AlB$_{3}$N$_{4}$ (space group P$\bar{4}$3m, no. 215), uniaxial [111] strain of +3%
functional: HSE06@PBE
computed minimum direct energy gap: 4.881 eV

lithium indate (space group P6$_{3}$/mmc, no. 194)
functional: revPBE+SOC
computed minimum direct energy gap: 2.197 eV

SnGeSiS6 (space group Cc), -2% biaxial strain in the (001) plane
functional: r2SCAN
computed minimum direct energy gap: 2.272 eV

Ba$_{8}$As$_{4}$OH$_{2}$ (space group I4/mmm, no. 139)
functional: HSE06+D3(BJ)
computed minimum direct energy gap: 1.201 eV

Mg2CdZnO4 (space group P4/mmm), +2% uniaxial strain along [110]
functional: PBE
remark: doubtful: the gap is so narrow that the bands may be crossed or inverted
computed minimum direct energy gap: 1.877 eV

PbHfO2S (space group P4/mmm)
functional: PBEsol
computed minimum direct energy gap: 1.381 eV

rutile (titanium(IV) oxide), uniaxial [100] strain of -1%
functional: HSEsol
computed minimum direct energy gap: 3.297 eV
lab value: unstrained TiO2 (rutile, P42/mnm): smallest direct gap = 3.2 eV

MgGe$_{2}$ZrO$_{5}$ (space group P3m1, no. 156), +0.75% (0001) biaxial strain
functional: LDA
computed minimum direct energy gap: 1.199 eV

GaCsO$_{2}$ (space group Fd$\bar{3}$m, no. 227), pressurized to 10 GPa
functional: PBEsol
computed minimum direct energy gap: 3.924 eV

Al2BiBr (space group Cm)
functional: HSE06@PBE
remark: doubtful: the step to a band edge, which was taken from another method's bands, may not hold here
computed minimum direct energy gap: 0.581 eV

Al$_{3}$Ga$_{3}$N$_{5}$As (space group Cm, no. 8), -2% (010) biaxial strain
functional: LAK
computed minimum direct energy gap: 0.265 eV

boron nitride (space group P$\bar{6}$m2, no. 187), +2% (0001) biaxial strain
functional: HSE06
computed minimum direct energy gap: 5.670 eV
lab value: BN (hexagonal (h-BN), P63/mmc): smallest direct gap = 6.45 eV (film, doped, 300 K, photocurrent excitation spectroscopy)

zirconium(IV) silicate (space group P2$_{1}$2$_{1}$2, no. 18), constrained to the GeSiO$_{4}$ lattice
functional: PBEsol
computed minimum direct energy gap: 3.371 eV

HfSn3O8 (space group P-4m2), on the lattice of HfZr3O8
functional: GW (G0W0@PBE)
computed minimum direct energy gap: 2.733 eV

lutetium orthoniobate (space group P$\bar{4}$m2, no. 115)
functional: B3LYP
computed minimum direct energy gap: 3.775 eV

AlGaAs$_{2}$ (space group P3m1, no. 156)
functional: PBEsol
computed minimum direct energy gap: 0.887 eV

SnGe$_{3}$S$_{4}$ (space group Pm, no. 6)
functional: HSE03
computed minimum direct energy gap: 1.646 eV
lab value: Ge0.75Sn0.25S (Pnma): smallest direct gap = 1.43 eV (nanostructure, diffuse reflectance)

dicopper oxide (space group Pn$\bar{3}$m, no. 224), uniaxial [111] strain of -1.5%
functional: GW (G0W0@PBE)
remark: doubtful: the result may have an error that comes from the set-up or the analysis
computed minimum direct energy gap: 1.060 eV
lab value: unstrained Cu2O (cuprite, Pn-3m): band gap = 2.17 eV

Ga$_{2}$TeSe, nanosheet, uniaxially strained by +1.5% along a shortest lattice vector
functional: HSE06
computed minimum direct energy gap: 1.903 eV

anhydrous lithium hydroxide (space group P4/nmm, no. 129), -1% (001) biaxial strain
functional: r2SCAN
computed minimum direct energy gap: 4.986 eV

AlGa$_{3}$N$_{4}$ (space group Cm, no. 8), +2% (001) biaxial strain
functional: PBE0@PBE
computed minimum direct energy gap: 3.670 eV
lab value: AlGa3N4 (alloy, P63mc): band gap = 3.95 eV (film, 106 nm, 300 K, spectroscopic ellipsometry)

spinel Rh$_{2}$MnO$_{4}$
functional: LDA+U
computed minimum direct energy gap: 0.752 eV

Ga$_{3}$InY$_{2}$N$_{6}$ (space group P31m, no. 157), -3% (0001) biaxial strain, out-of-plane dimension fixed
functional: HSE06@PBE
computed minimum direct energy gap: 2.777 eV

CaO2 (space group I4/mmm)
functional: LDA
computed minimum direct energy gap: 2.675 eV

TlLuPI (space group R3m, no. 160), -1.2% (0001) biaxial strain
functional: PBE+D3(BJ)
computed minimum direct energy gap: 2.358 eV

MgZn3Se4 (space group P3m1)
functional: HSE06
computed minimum direct energy gap: 2.457 eV

GeSnO2 (space group P4mm), on the lattice of CdSnO2
functional: GW (G0W0@PBE)
computed minimum direct energy gap: 2.022 eV

hexagonal La2O3 (space group P-3m1), at 3 GPa
functional: GW (G0W0@PBE)
computed minimum direct energy gap: 5.305 eV
lab value: La2O3 (C-form, Ia-3): optical gap = 5.6 eV (film, onset of strong absorption, UV absorption edge)

Zr3Si3N8 (space group R3)
functional: TPSS
computed minimum direct energy gap: 2.496 eV

GaSc$_{4}$N$_{5}$ (space group C2/m, no. 12)
functional: PBE
computed minimum direct energy gap: 1.286 eV

ZrHfSi$_{2}$O$_{8}$ (space group Pm, no. 6)
functional: B3LYP
computed minimum direct energy gap: 6.981 eV

alpha-trisilicon tetranitride (space group P31c, no. 159)
functional: HSEsol
computed minimum direct energy gap: 6.065 eV
lab value: optical gap = 5.6 eV (powder, diffuse reflectance edge)